Computed values

At the GW (G0W0@PBEsol) level, W4STe7 (Pm) shows a computed width of the largest electronic gap close to E$_F$ of 0.953 eV and a computed E$_{LUMO}$ − E$_{HOMO}$ of 0.953 eV.
According to HSEsol, Zr substituting for Ni in O1-NiO2 (P-3m1) (1 in 9) has a computed width of the largest electronic gap close to E$_F$ of 2.312 eV and a computed E$_{LUMO}$ − E$_{HOMO}$ of 2.312 eV.
According to hybrid DFT (HSE06), a neutral Va$_{Li}$ center in Li$_2$TiF$_6$ (lithium hexafluorotitanate) (No. 162) (27-atom cell) has a computed width of the largest electronic gap close to E$_F$ of 5.862 eV, a computed E$_{LUMO}$ − E$_{HOMO}$ of 0.000 eV, a total spin magnetic moment of the cell of 1 Bohr magnetons and a maximum spin magnetic moment on a single atom of 0.167 Bohr magnetons.
At the LAK level, a neutral Va$_{Si}$ center (4-fold site) in Ti$_2$PtNiSi$_2$ (No. 160) (24-atom cell) shows a computed width of the largest electronic gap close to E$_F$ of 0.427 eV and a computed E$_{LUMO}$ − E$_{HOMO}$ of 0.018 eV.
Measurements on undoped La2O3 (P-3m1) find a band gap of 6.0 eV. At the DD-RSH-CAM level, a Si$_{O}$ center (6-fold site) in hexagonal lanthanum oxide (No. 164) (1 in 18) (remark: doubtful) shows a computed width of the largest electronic gap close to E$_F$ of 1.311 eV.
In the lab, AgInSe2 (I-42d) shows a band gap of 1.24 eV (chalcopyrite, direct). According to HSE03, chalcopyrite silver indium selenide has a computed width of the largest electronic gap close to E$_F$ of 0.807 eV and a computed E$_{LUMO}$ − E$_{HOMO}$ of 0.807 eV.
According to BEEF-vdW, Tl$_2$Cu$_2$ZrS$_4$ (No. 2) has a computed width of the largest electronic gap close to E$_F$ of 0.388 eV and a computed E$_{LUMO}$ − E$_{HOMO}$ of 0.388 eV.
According to BEEF-vdW, an Al$_{Ga}$ center (next to 2 As and 2 P) in InGa$_3$PAs$_3$ (No. 38) (1 in 12) has a computed width of the largest electronic gap close to E$_F$ of 0.219 eV and a computed E$_{LUMO}$ − E$_{HOMO}$ of 0.219 eV.
According to HSE06+D3(BJ), a neutral S$_{Sn}$ center (site 2 of 2) in Zr$_2$Sn$_3$S$_{10}$ (No. 164) (45-atom cell) has a computed width of the largest electronic gap close to E$_F$ of 1.773 eV and a computed E$_{LUMO}$ − E$_{HOMO}$ of 1.773 eV.
At the DFT (r2SCAN) level, an Ag$_{Pb}$ center in PbHgSSe (No. 156) (1 in 9) shows a computed width of the largest electronic gap close to E$_F$ of 1.106 eV and a computed E$_{LUMO}$ − E$_{HOMO}$ of 0.000 eV.
According to GW (G0W0@r2SCAN), a neutral Va$_{Zn}$ center in CsKZnSn (No. 40) (32-atom cell) has a computed width of the largest electronic gap close to E$_F$ of 0.545 eV and a computed E$_{LUMO}$ − E$_{HOMO}$ of 0.545 eV.
At the r2SCAN+rVV10 level, a Cl$_{S}$ center in Be$_3$ZnS$_2$Se$_2$ (No. 35) (1 in 8) shows a computed width of the largest electronic gap close to E$_F$ of 2.932 eV and a computed E$_{LUMO}$ − E$_{HOMO}$ of 0.000 eV.
At the MS-B86bl level, a neutral Va$_{P}$ center (site 2 of 5) in In$_3$Al$_3$P$_5$As (No. 1) (24-atom cell) shows a computed width of the largest electronic gap close to E$_F$ of 0.415 eV and a computed E$_{LUMO}$ − E$_{HOMO}$ of 0.000 eV.
As measured, undoped AgInTe2 (I-42d) has a band gap of 0.93 eV. At the DFT (PBEsol) level, a Bi$_{In}$ center in AgInTe$_2$ (silver indium telluride) (No. 122) (1 in 10) shows a computed width of the largest electronic gap close to E$_F$ of 0.343 eV and a computed E$_{LUMO}$ − E$_{HOMO}$ of 0.343 eV.
According to hybrid DFT (HSE06), a neutral Va$_{P}$ center (site 2 of 2) in MgP$_2$ (No. 33) (48-atom cell) has a computed width of the largest electronic gap close to E$_F$ of 0.906 eV, a computed E$_{LUMO}$ − E$_{HOMO}$ of 0.906 eV, a total spin magnetic moment of the cell of 1 Bohr magnetons and a maximum spin magnetic moment on a single atom of 0.229 Bohr magnetons.
According to r2SCAN+D3(BJ), GaAl$_5$Sb$_6$ (No. 25) has a computed width of the largest electronic gap close to E$_F$ of 1.316 eV and a computed E$_{LUMO}$ − E$_{HOMO}$ of 1.316 eV.
At the WC level, a Ba$_{Cs}$ center (site 2 of 2) in CsFeF$_4$ (No. 129) (1 in 4) (remark: not the ground state; doubtful: the cell's symmetry or starting geometry may have kept it from a lower structure) shows a computed width of the largest electronic gap close to E$_F$ of 0.408 eV and a computed E$_{LUMO}$ − E$_{HOMO}$ of 0.000 eV.
At the HSE06+D3 level, C$_2$NH$_8$Br (No. 11) shows a computed width of the largest electronic gap close to E$_F$ of 6.239 eV and a computed E$_{LUMO}$ − E$_{HOMO}$ of 6.239 eV.
At the DFT (PBEsol) level, a neutral Va$_{K}$ center in RbKAuSb (No. 40) (32-atom cell) shows a computed width of the largest electronic gap close to E$_F$ of 0.963 eV and a computed E$_{LUMO}$ − E$_{HOMO}$ of 0.000 eV.
In experiments on undoped ZrSe2 (P-3m1), the band gap is 1.12 eV (single crystal, optical absorption). According to HSE06+D3(BJ), a S$_{Se}$ center (site 2 of 2) in ZrSe$_2$ (zirconium diselenide) (No. 186) (1 in 16) has a computed width of the largest electronic gap close to E$_F$ of 0.789 eV and a computed E$_{LUMO}$ − E$_{HOMO}$ of 0.789 eV.
According to hybrid DFT (HSE06), CsAgAu$_2$Se$_2$ (No. 12) has a computed width of the largest electronic gap close to E$_F$ of 2.548 eV and a computed E$_{LUMO}$ − E$_{HOMO}$ of 2.548 eV.
According to hybrid DFT (HSE06), Cs$_2$ZnSi (No. 63) has a computed width of the largest electronic gap close to E$_F$ of 1.040 eV and a computed E$_{LUMO}$ − E$_{HOMO}$ of 1.040 eV.
At the B1WC level, Cd$_9$Se$_3$Te$_5$S (No. 143) (far pair) shows a computed width of the largest electronic gap close to E$_F$ of 1.153 eV and a computed E$_{LUMO}$ − E$_{HOMO}$ of 1.153 eV.
According to hybrid DFT (HSE06), a neutral Cd-on-Sn antisite in Cd2SnO4 (C2/m) (28-atom cell) has a computed width of the largest electronic gap close to E$_F$ of 0.870 eV, a computed E$_{LUMO}$ − E$_{HOMO}$ of 0.000 eV, a total spin magnetic moment of the cell of 2 Bohr magnetons and a maximum spin magnetic moment on a single atom of 0.244 Bohr magnetons.